1. IrAl2 (No. 71): LDA V/N 13.7 A^3/atom
2. magnesium peroxide (MgO2) (No. 63): HSE06 calculated VBM–CBM gap 4.03 eV; vs lab value: MgO2 (Pa-3): optical gap 4.41 eV (nanostructure, UV-Vis absorption)
3. CdSb2 (Pna21): PET-OMat-S (machine-learned potential) θD^el 163.6 K
4. CsTlTeSe4 (No. 8): PBEsol (remark: doubtful) harmonic average of the effective mass of holes over crystal directions 0.511 mₑ
5. AlTe (Fm-3m): LAK V/N 25.5 A^3/atom
6. LuCuGa (No. 194): HSE12s+SOC V/N 18.7 A^3/atom
7. Hf2Sn2Te3S5 (P1): r2SCAN+D3(BJ) average distance from Te to its 3 nearest neighbors 2.899 angstrom
8. Hf2ZrTiS4Se4 (P1): PET-OMAD-S+D3(BJ) (machine-learned potential) V/N 20.6 A^3/atom
9. CsLaTe2O8 (P-3m1): r2SCAN density 3.917 g/cm3, mean NN distance 1.984 angstrom, unit-cell edge length a 6.148 angstrom, c-axis length 8.482 angstrom, avg. NN distance at the Te site (4 neighbors) 1.816 angstrom
10. Pb2CdI6 (No. 162), biaxial ε∥ = -0.75%, (0001) plane: rVV10 minimum optical phonon frequency ω_min at the Γ point (imaginary modes negative) 17.51 cm^-1
11. Cd3Al3Sb2AsSe3 (No. 8): AM05 (remark: doubtful: it includes the strain energy of another functional's geometry) formation energy -0.41 eV/atom
12. indium phosphide (InP) (No. 136): TPSS V/N 27.8 A^3/atom; vs lab value: InP (F-43m): volume 25.41 Å³/atom (diffraction)
13. Eu2PdPtGe6 (Amm2): r2SCAN V/N 20.1 A^3/atom
14. CsK4CuO2S (P4/mmm): PBEsol isotropic shear modulus μ (Hill approximation) 11.46 GPa, Young's modulus E in the Hill approximation 30.08 GPa, C11 47.19 GPa, C12 10.74 GPa, C13 15.43 GPa
15. Pb3SnSTe3 (R3m), +2% uniaxial strain along [0001]: TPSSh calculated VBM–CBM gap 0.82 eV
16. Hf2ZrTaN4 (Pmm2): PBEsol formation energy -1.70 eV/atom
17. silica (SiO2) (No. 14), biaxial ε∥ = -0.8%, (001) plane: r2SCAN low-frequency dielectric constant 3.9; vs lab value: unstrained SiO2 (amorphous): static permittivity 3.9 (298 K)
18. TaTi4Al5 (P4/mmm): HSE06 electronic DOS in a window of about ±0.2 eV centered on the Fermi energy 0.549 states/eV per atom
19. Fe2Al3 (No. 164): HISS calculated VBM–CBM gap 0.00 eV
20. Se2S (No. 5), biaxial ε∥ = -0.5%, (010) plane: HSE06+D3 calculated min. direct gap 2.936 eV
21. hafnium silicate (HfSiO4) (No. 141): PBEsol formation energy -3.25 eV/atom; vs lab value: formation enthalpy -2050.6 kJ/mol (hafnon (zircon structure), 298 K, drop solution calorimetry)
22. AlGa2PAs2 (I-4m2): PBEsol (remark: doubtful) low-frequency dielectric constant 13.2
23. LaYMo2N6 (No. 38), biaxial ε∥ = -2.25%, (010) plane: r2SCAN (remark: without LO-TO splitting) maximum zone-center phonon frequency (no LO-TO splitting) 955 cm^-1
24. H2Pb2Se2BrCl (No. 8): rVV10 electron effective mass 0.55 mₑ
25. RuAl2 (No. 139), +2.25% uniaxial strain parallel to [001]: AM05+SOC minimum optical phonon frequency ω_min at the Γ point (imaginary modes negative) 246.9 cm^-1
26. Cu2CdPbS2Se2 (No. 5), same cell size and shape as Cu2CdGeS2Se2: r2SCAN+rVV10+SOC electronic DOS in a window of about ±0.2 eV centered on the Fermi energy 0.086 states/eV per atom
27. zinc hexafluorotitanate (ZnTiF6) (No. 225): r2SCAN50 calculated VBM–CBM gap 10.94 eV
28. Mg3Nb2O8 (No. 166): r2SCAN+rVV10 (remark: doubtful) harmonic average of the effective mass of holes over crystal directions 2.415 mₑ
29. HfZrPtS6 (No. 156): PET-OMAD-S+D3(BJ) (machine-learned potential) C44 27.80 GPa, isotropic Poisson ratio (VRH) 0.228
30. Cd2Zn5S7 (No. 160): r2SCAN+D3(BJ)-ATM electron effective mass 0.19 mₑ
31. rock-salt BaTe (Fm-3m), +1.5% biaxial strain in the (001) plane: PET-MAD-S 1.6+D3(BJ) (machine-learned potential) V/N 44.0 A^3/atom; vs lab value: unstrained BaTe (Fm-3m): volume 42.62 Å³/atom (diffraction)
32. CdZnSSe (No. 160), -1.5% uniaxial strain parallel to [0001]: r2SCAN mean strain normal to the load axis 0.476 %